DFT results

[GGA-PBEsol] Nb3Te (space group Pm-3n): volume = 18 Å3/atom
[r²SCAN] RhCd16Hg15O16Se16 (space group P1): ΔE_f = -0.6 eV per atom
[r²SCAN+rVV10] Ag2BaSiTe4 (space group I222): mass density = 5.88 g/cm3, energy relative to competing phases = 13 meV/atom, cohesive energy = 3.54 eV per atom
[r²SCAN] PrNi5Sn (space group P63/mmc) (remark: 4f moments left out; the magnetic order is undecided): max. atomic moment = 0.55 μB, magnetisation μ_0M = 0.00 T, absolute value of the spin polarization at E_F = 0.00 %, FM stabilisation energy against the most favourable competing order = -2 meV per magnetic atom
[r²SCAN+rVV10] YTe2S (space group Cmcm): ΔE_f = -1.3 eV per atom
[r²SCAN] Nb2MnCo3 (space group P63/mmc): max. atomic moment = 2.79 μB, magnetisation μ_0M = 0.00 T, absolute value of the spin polarization at E_F = 0.00 %, FM stabilisation energy against the most favourable competing order = -31 meV per magnetic atom
[r²SCAN] Sc3AsS2 (space group Immm), (103) surface: specific surface energy = 0.7 J m⁻²
[r²SCAN] Al4Ag4Sc3 (011) surface (space group Immm): specific surface energy = 1.3 J m⁻²
[G₀W₀@r²SCAN] SnHgTl2Se4 (space group I-42m), start: r²SCAN: smallest direct energy gap from single-shot GW with r²SCAN orbitals and eigenvalues = 1.54 eV, E_g,dir − E_g (G0W0 on r2SCAN) = 0.08 eV [experiment: band gap = 1.26 eV]
[PBE0] monoclinic Li2ZrO3 (space group C2/c): theoretical direct gap E_g^dir = 6.35 eV, mass density = 4.20 g/cm3, energy relative to competing phases = 8 meV/atom [experiment: smallest direct gap = 5.5 eV (powder, UV-vis diffuse reflectance), density = 4150 kg/m³ (298 K, theoretical density)]
[an estimate of Ce³⁺'s light (r²SCAN+U ΔSCF and a learned potential's force constants)] Gd2SCl4 (space group C2/c): estimated ΔE_Stokes(Ce³⁺) = 0.17 eV, est. emission FWHM per band (Ce³⁺ doublet, 300 K) = 160 meV
[r²SCAN] ThCuSe (space group P4/nmm): volume = 23 Å3/atom
[r²SCAN+rVV10] Ga2ZnGeAs4 (space group I-42m): mass density = 5.35 g/cm3, energy relative to competing phases = 2 meV/atom, cohesive energy = 3.33 eV per atom
[the study of adsorption in HSE06 (starting from r²SCAN's structures)] Sc2CaO4 (010) surface (space group Pnma): E_ad of F using HSE06 = -0.156 eV
[r²SCAN+rVV10] AlZr4N2 (130) surface (space group Cmcm): E_vac − E_F = 3.7 eV
[r²SCAN+rVV10] Hf2In (space group I4/mcm), (310) surface: specific surface energy = 1.9 J m⁻²
[HSE] Ag2BaGeTe4 (space group I222): theoretical E_gap = 0.0 eV
[r²SCAN] 2H-GaCuO2 (space group P6_3/mmc): volume = 11 Å3/atom [experiment: GaCuO2 (R-3m): volume = 11.32 Å³/atom (diffraction)]
[HSE] SrLaCuSe3 (space group Pnma): theoretical direct gap E_g^dir = 1.17 eV
[r²SCAN+rVV10] IrTaTe4 (space group P2/m): mass density = 8.87 g/cm3, cohesive energy = 4.57 eV per atom, D(E_F) = 0.237 per eV per atom
[r²SCAN+U, scaled to measurement] Cu2CaO2 (space group I4_1/amd): Mn²⁺ luminescence energy from r2SCAN+U = 1.69 eV
[r²SCAN] Rh2Cr2C (space group R-3m): rigidity modulus = 145 GPa, E = 360 GPa
[r²SCAN] BiBO3 (space group P2_1/c), neutral Bi vacancy, bismuth chemical potential at its upper limit: ΔE_f = 6.7 eV
[r²SCAN+rVV10] Au3BaLi2 (space group P6/mmm): mass density = 10.07 g/cm3, energy relative to competing phases = 58 meV/atom, cohesive energy = 3.37 eV per atom, D(E_F) = 0.40 per eV per atom
[an optimally tuned hybrid (PBE-based, with a spin-orbit correction)] PaSbO5 (space group C2/c): theoretical optimally tuned hybrid-functional separation between the lowest direct gap and the fundamental gap = 0.14 eV
[DD-RSH-CAM with spin-orbit coupling] GaLaTeO6 (space group P-31c): offset of the lowest direct gap above the band gap calculated with DD-RSH-CAM = 0.06 eV
[HSE] Re2Pr3O10 (space group C2/m) (remark: 4f levels left out): theoretical direct gap E_g^dir = 1.43 eV
[r²SCAN+rVV10] ZnCuAgSiTe4 (101) surface (space group I-4): specific surface energy = 0.5 J m⁻²
[RPBE] L12 Ni3Fe (111) surface (space group Pm-3m): E_ads(H) from RPBE = -0.43 eV, E_ads(N) from RPBE = 0.13 eV, ΔE_H* − ΔE_N* (RPBE) = -0.558 eV
[r²SCAN+rVV10] Mn5Co3 (space group Cmmm): max. atomic moment = 3.33 μB, magnetisation μ_0M = 1.69 T, absolute value of the spin polarization at E_F = 87 %
[r²SCAN+U] TiNi16Si15O48 (space group P1): magnetization M = 0.0 μB/atom
[r²SCAN] GaCdCuS3 (space group Cm): magnetization M = 0.0 μB/atom